First-principles data

[r2SCAN+D3(BJ)] HfS3 in P21/m, Ir replacing Hf, doped with 12.5% iridium: net spin moment of the cell = 1 μB, largest spin moment on one atom = 0.296 μB
[r2SCAN] GaMg6O8 in Fm-3m, neutral Mg-site vacancy, supercell of 30 atoms: mean outward shift of the defect site's first shell of neighbours = 0.103 Å, largest shift of a host atom = 0.121 Å
[HSE06] Hg5ZnSeTe5 in P1, As substituting for Te (site 4 of 5), 1 in 15: computed gap between filled and empty levels = 0.000 eV
[r2SCAN] boron carbide (B13C2), Br replacing B (next to 2 C), 1 in every 26 substituted: lattice constant a = 5.657 Å, lattice constant c = 12.62 Å, mean distance from the doped site to its 2 nearest neighbours = 1.883 Å, change in volume per atom = 4.865 %
[r2SCAN] Ta3B2 in P4/mbm, S replacing B, 1 in every 12 substituted: lattice constant a = 6.213 Å, lattice constant c = 3.303 Å, mean distance from the doped site to its nearest neighbour = 2.234 Å, change in volume per atom = 1.514 %
[r2SCAN] Pt4Rh3Cr2 in C2/m (remark: not the ground state; doubtful): net moment = 0.4 μB per atom
[r2SCAN] Ru2Co3Ni2 in Cm, (010) surface, 7.1 Å film (remark: doubtful): work function = 4.6 eV
[HSE06+D3] AsSe2 in C2/m, freestanding sheet, 1-layer slab: ionization potential = 5.3 eV
[HSE06] In3PAs2 in Imm2, (1 0 0)-oriented surface, film thickness 8.5 Å: electron affinity = 3.7 eV
[PBEsol] Nb2Hf2C3 in P-1, neutral C-site vacancy (next to 3 Hf and 3 Nb), supercell of 35 atoms: density of states within about 0.4 eV of the Fermi level = 0.381 states/eV per atom
[HSE06] CdPbOCl2 in P21/c: computed smallest direct gap = 4.453 eV
[r2SCAN] B20 AlPt: energy of formation = -1.1 eV per atom [experiment: formation enthalpy -199.9 kJ/mol, or -1.036 eV/atom (quoted from the de Boer and Pretorius compilations)]
[MGGAC] AlGa2AsSe3 in Cm (remark: doubtful): hole mass (harmonic mean over directions) = 0.843 m_e
[HISS] In4Ga3P6As in Cm, neutral In vacancy (site 2 of 4), 42-atom cell: computed gap between filled and empty levels = 0.000 eV
[HSE06] Ta6W5Co in Immm: density of states within about 0.4 eV of the Fermi level = 0.469 states/eV per atom
[r2SCAN+D3(BJ)] ordered SnS1.8Se0.2 in P3m1, Ge replacing Sn (site 5 of 5), 1 in every 15 substituted: lattice constant a = 3.659 Å, lattice constant c = 29.89 Å, mean distance from the doped site to its 6 nearest neighbours = 2.453 Å, change in volume per atom = -0.935 %